Compound, Space group, Case, experiment, Functional, Remark, Result
W3MoTe8, No. 25, -, -, rev-vdW-DF2, -, cell length a 3.536 Å; b-axis lattice constant 14.10 Å; c-axis lattice parameter 6.125 Å; density 9.073 g/cm³; average distance from each atom to its closest neighbor 2.735 Å; shortest Mo–X distance (X in the first shell) 2.732 Å
TiCrMoN3, No. 156, at 6 GPa, -, PBEsol, -, mean atomic volume 9.0 A^3/atom
Hf4CN2, No. 119, uniaxially strained by -2.25% along [110], -, PBE, -, average transverse strain 0.699 %
SrAl2ZrO6, No. 121, -, -, mBJ, -, computed minimum direct band gap 3.832 eV
Sn3As4, No. 227, -, -, PBE+D3(BJ), doubtful, electronic density of states near the Fermi level (within about 0.4 eV) 0.516 states/eV per atom
HfVO4, No. 65, uniaxially strained by -0.8% along [100], -, r2SCAN+rVV10, -, maximum site-projected spin moment 1.009 μB
WSiC2, P3m1, at 8 GPa, -, PBEsol, -, cell length a 3.060 Å; c-axis lattice parameter 21.88 Å; density 8.831 g/cm³; average distance from each atom to its closest neighbor 1.920 Å; shortest Si–X distance (X in the first shell) 1.864 Å; distance from Si to its farthest first-shell neighbor 1.888 Å
PbSrSn2O6, P4/mmm, -, -, MACE-MPA-0 (machine-learned potential), -, formation enthalpy -1.92 eV/atom
In2GaAl2As5, No. 44, -, -, PET-OMat-S (machine-learned potential), without LO-TO splitting, highest phonon wavenumber at q = 0 (without LO–TO splitting) 341 1/cm
LiAgF2, No. 166, -, -, PBEsol, -, computed minimum direct band gap 1.970 eV
TiSnTe4, P2/m, -1% uniaxial strain along [010], -, r2SCAN+D3(BJ)-ATM, -, "electronic density of states near the Fermi level (within about 0.2 eV) 0.359 states/eV per atom; ΔE vs. the undeformed cell 0.659 meV atom⁻¹; σ (uniaxial, tension positive) -0.790 GPa"
zinc blende AlN, -, at 3 GPa, AlN (P63mc) at ambient pressure: volume = 10.43 Å³/atom (diffraction), LDA, -, mean atomic volume 10.0 A^3/atom
Ba2TiNbO6, P4/mmm, -, -, PBE, -, mean atomic volume 13.6 A^3/atom
Al6MoO12, R-3, +1.12% shear strain between [11-20] and [1-100], -, HSE06, -, computed energy gap 3.68 eV
WMoN, No. 160, at 3 GPa, -, PBEsol, -, cell length a 2.867 Å; c-axis lattice parameter 14.87 Å; density 13.83 g/cm³; average distance from each atom to its closest neighbor 2.136 Å; shortest Mo–X distance (X in the first shell) 2.135 Å; distance from Mo to its farthest first-shell neighbor 2.135 Å
Sn2GeSiO8, No. 10, under biaxial strain of +1.5% in the (001) plane, -, PET-MAD-S 1.6 (machine-learned potential), -, mean atomic volume 10.4 A^3/atom
B2 MgAg, -, under biaxial strain of +1.5% in the (111) plane, unstrained MgAg (Pm-3m): volume = 16.85 Å³/atom (diffraction), PBEsol, -, mean atomic volume 18.1 A^3/atom
SrMnBi2, I-4m2, +2.25% uniaxial strain along [110], -, PBEsol, -, computed energy gap 0.00 eV
Al4PAs3, No. 25, under biaxial strain of +0.75% in the (001) plane, -, r2SCAN, -, computed minimum direct band gap 1.729 eV
Ca2In2O5, No. 46, under biaxial strain of -1% in the (001) plane, -, MACE-MPA-0 (machine-learned potential), -, "ΔE vs. the undeformed cell 1.888 meV atom⁻¹; average in-plane normal stress (+ tensile, − compressive) -2.087 GPa"
K2NaScF6, P4/mmm, +1.6% biaxial strain in the (110) plane, -, PET-OMat-S (machine-learned potential), -, "ΔE vs. the undeformed cell 2.304 meV atom⁻¹; average in-plane normal stress (+ tensile, − compressive) 1.373 GPa"
NaAgO, No. 123, -, -, WC, -, formation enthalpy -0.78 eV/atom
chalcopyrite CuGaTe2, No. 122, -, -, PET-MAD-S 1.6 (machine-learned potential), -, mean atomic volume 27.4 A^3/atom
TiWO5, No. 38, under biaxial strain of -4.5% in the (100) plane, -, PET-OMat-S (machine-learned potential), -, "ΔE vs. the undeformed cell 91.97 meV atom⁻¹; average in-plane normal stress (+ tensile, − compressive) -27.41 GPa"